Experimentally, LaOI (P4/nmm) has a volume of 26.12 Å³/atom (diffraction). According to PBE+D3(BJ), LaOI (space group P4/nmm) has a volume per atom of 25.7 Å3/atom.
As measured, undoped ZrSiO4 (phase not stated) has a band gap of 6.5 eV (approximate). According to DFT-PBEsol, a neutral Zr vacancy in reidite (ZrSiO4) (space group I41/a) (24-atom cell) (remark: doubtful: the moment doesn't fit the electron count, so bands are partly filled on this k-mesh) has a calculated largest Eg near the Fermi energy of 3.343 eV and a calculated energy of the lowest unoccupied state relative to the highest occupied state of 0.000 eV.
According to SevenNet-l3i5 (machine-learned potential), CaHfO2F2 (space group R3m, no. 160) has a softest optical mode frequency at q = 0 (negative if unstable) of 115.9 1/cm.
At the DFT-PBEsol level, Ta5Si3 (space group Fmmm) shows a density of states N(E) averaged over approximately EF ± 0.4 eV of 0.348 states/eV per atom.